Calculated properties

Ag2ZnSnTe3Se (space group Cm) | r2SCAN+rVV10 | mean absorption of a small sphere in water from 400 to 700 nm 6.8 μm² per μm³
BaCaBr4 (space group P2/c) | r2SCAN+rVV10 | volume 35 Å³ per atom
VSr<sub>2</sub>O<sub>4</sub> (space group Fd-3m, no. 227) | DFT-HSE06 | calculated band gap 2.0 eV [measured: VSr2O4 (I4/mmm): band gap 0.2 eV (film, optical conductivity)]
NbTe<sub>3</sub> (space group Cmcm, no. 63) | r2SCAN+rVV10 | density 7.37 g/cm³ | energy above competing phases 17 meV/atom | cohesive energy 4.00 eV/atom | states at Fermi level 0.41 per eV per atom